DFT results

AuInMn2 (P4/mmm, No. 123), +1% (110) biaxial strain / DFT (PBE) / cell volume per atom 18 Å^3/atom
O2Si (P6322, No. 182) / non-SCC DFTB (tight binding) / cell volume per atom 15 Å^3/atom [experimental value: O2Si (P3221): volume = 12.57 Å³/atom (diffraction)]
CdS2Zn (R3m, No. 160), uniaxial [0001] strain of -0.8% / DFT (PBEsol) / cell volume per atom 22 Å^3/atom
Al2AsIn2Sb3 (Pmm2, No. 25), -1.6% (100) biaxial strain / PET-OMAD-S (machine-learned potential) / cell volume per atom 29 Å^3/atom
TiMoN2 (P-3m1), at 7.5 GPa / DFT (PBEsol) / cell volume per atom 9 Å^3/atom
Ba2O6TiZr (P4/mmm, No. 123), at 6 GPa / DFT (PBEsol) / cell volume per atom 13 Å^3/atom
Ag2AuCu3Sn2 (Pm, No. 6), +0.5% (001) biaxial strain / DFT-LDA / cell volume per atom 16 Å^3/atom
AlN3Sc2 (P-3m1, No. 164), uniaxial [0001] strain of -1.6% / DFT (PBE) / cell volume per atom 10 Å^3/atom
BaLaCo2O6 (P4/mmm), +1% biaxial strain in the (001) plane / DFT (PBEsol) / cell volume per atom 11 Å^3/atom
HfNiGe2Si2 (F222) / DFT (PBE) / cell volume per atom 16 Å^3/atom
Ga3AlN4 (P-43m), -2% biaxial strain in the (001) plane / r²SCAN+D3(BJ) / cell volume per atom 11 Å^3/atom
rocksalt TeZn (Fm-3m, No. 225) / MACE-MPA-0 (machine-learned potential) / cell volume per atom 24 Å^3/atom [experimental value: TeZn (F-43m): volume = 28.08 Å³/atom (diffraction)]
Co4GeSi3 (R3, No. 146) / DFT (PBE) / cell volume per atom 11 Å^3/atom
HgTe2Zn (P3m1, No. 156), P3m1 configuration, 17% heteroatomic pairs / PET-MAD-S 1.6+D3(BJ) (machine-learned potential) / cell volume per atom 31 Å^3/atom
Mg5Se4Te (I-4m2) / PET-OMAD-S (machine-learned potential) / cell volume per atom 27 Å^3/atom
Si2GeSn (P3m1), +1.6% biaxial strain in the (11-20) plane / r2SCAN meta-GGA / cell volume per atom 24 Å^3/atom
As2W (C2/m, No. 12) / DFT (PBE) / cell volume per atom 17 Å^3/atom
TiPt3Se8 (C2/m), -1.2% biaxial strain in the (100) plane / rev-vdW-DF2 / cell volume per atom 21 Å^3/atom
AsCa3Cl3 (Pm-3m, No. 221) / PET-MAD-S 1.6 (machine-learned potential) / cell volume per atom 27 Å^3/atom
B3C3MoNb5 (P3m1, No. 156), at 5 GPa / r2SCAN meta-GGA / cell volume per atom 11 Å^3/atom
AlN4P3 (P-6m2, No. 187) / PBE+D3(BJ) / cell volume per atom 11 Å^3/atom
SSn2Te (P4/mmm, No. 123) / PET-OMat-S (machine-learned potential) / cell volume per atom 29 Å^3/atom
S5SeSn6 (P2/m, No. 10) / DFT (PBEsol) / cell volume per atom 24 Å^3/atom
C2HfSi (P63mc, No. 186) / DFT-LDA / cell volume per atom 13 Å^3/atom
Sn2Si4C5Ge (P3m1), -1% biaxial strain in the (0001) plane / rev-vdW-DF2 / cell volume per atom 14 Å^3/atom
Cu5Co3 (P-6m2) / r2SCAN meta-GGA / cell volume per atom 12 Å^3/atom
zinc-blende CdTe (F-43m) / PET-OMat-S (machine-learned potential) / cell volume per atom 36 Å^3/atom [experimental value: volume = 34.01 Å³/atom (diffraction)]
BaMg2Pb2 (P4/nmm), +0.75% biaxial strain in the (001) plane / DFT (PBEsol) / cell volume per atom 30 Å^3/atom [experimental value: unstrained BaMg2Pb2 (P4/nmm): volume = 30.27 Å³/atom (diffraction)]
face-centered cubic Ir / DFT (PBEsol) / cell volume per atom 14 Å^3/atom [experimental value: volume = 14.15 Å³/atom (diffraction)]
AlGa4P5 (Imm2, No. 44) / DFT (PBE) / cell volume per atom 21 Å^3/atom
InN2Y (P4/mmm, No. 123) / DFT (PBEsol) / cell volume per atom 14 Å^3/atom
F3In (P-3m1, No. 164), at 12 GPa / DFT (PBEsol) / cell volume per atom 12 Å^3/atom [experimental value: F3In (R-3c) at ambient pressure: volume = 15.19 Å³/atom (diffraction)]